Simulation summary

A neutral Mn vacancy in AlB2-type MnB2 (space group #191) (24-atom cell, B-rich) was studied in PBE, where its formation energy equals 0.49 eV.

a (111)-oriented L12 Zr3Al surface (7.6 Å film) was studied in BLYP, where its WF equals 3.16 eV.

a (100)-oriented LaSi2NbO8 surface (space group #119) (10.3 Å film) was studied in PBEsol, where its ⟨d_NN⟩ equals 1.730 angstrom, its height difference between the highest and lowest nuclei in the film equals 9.217 angstrom and its minimum interatomic distance equals 1.593 angstrom.

Within PBEsol, a (11-20)-oriented ordered Ga0.5Al0.5P surface (space group #156) (5.8 Å film) is found to have an electron affinity (EA) of 4.55 eV.

Within PBE, TiGeSi2N4O2 (space group #1) (remark: doubtful) is found to have a hole conductivity effective mass (directional harmonic mean) of 1.761 m_e.

Within r²SCAN, a (11-20)-oriented Sn4PbS3Te2 surface (space group #160) (4.3 Å film) is found to have an E_vac − E_VBM of 4.85 eV.

A (010)-oriented surface of TiTaAl4 intermetallic (space group #38) (3.9 Å film) was studied in PBE, where its N(E) within ~0.2 eV of E_F equals 0.694 states/eV per atom.

Si at the Al position (site 5 of 5) in ordered W0.5Mo0.5Al5 (space group #149) (1 in 30) was studied in PBEsol, where its N(E) within ~0.4 eV of E_F equals 0.208 states/eV per atom.

Within PBEsol, Mo substituting for W in a sheet of WTe2 (1 in 12) is found to have a length of lattice vector a of 3.488 angstrom, a geometric thickness (center to center of the outermost atoms) of 3.622 angstrom, an average bond length at the dopant site (6 nearest neighbors) of 2.702 angstrom and a change in the in-plane area per atom of -0.008 %.

Within PBEsol, a (100)-oriented surface of FeCoTe2 (iron cobalt telluride) (space group #44) (5.9 Å film) is found to have a WF of 4.63 eV.

Within PBEsol, a neutral Nb-on-Ti antisite defect (site 1 of 2) in HfNbTi2O8 (hafnium niobium titanium oxide) (space group #1) (36-atom cell, from the pure elements) is found to have a formation energy of 1.62 eV.

Within PBEsol, In4GaSb3As2 (space group #8) is found to have a volumetric mass density of 5.641 g/cm^3, a ⟨d_NN⟩ of 2.630 angstrom, a length of lattice vector a of 22.96 angstrom, a lattice constant b of 4.443 angstrom, a cell parameter along the c axis of 6.257 angstrom and an angle between the a and c axes of the conventional cell of 105.6 deg.

Within HSEsol, the (10-10) surface of WTeO6 (space group R-3) (5.9 Å film) is found to have an electron affinity (EA) of 6.38 eV.

Within PET-MAD-S 1.6+D3(BJ) (machine-learned potential), ordered Hf0.8Ti0.2Se2 (space group #12) (remark: without LO-TO splitting) is found to have a maximum zone-center phonon frequency (no LO-TO splitting) of 271 cm^-1.

Within PBE, MgHfO3 (magnesium hafnium oxide) (space group #148) is found to have a bulk modulus K of 150 GPa.

Within HSE06@PBE, a (010)-oriented SiO2 surface (space group #9) (4.4 Å film) is found to have a calculated E_g (direct) of 7.402 eV. In experiments on bulk SiO2 (P42/mnm), the optical gap is 8.75 eV (single crystal, 290 K, optical absorption threshold).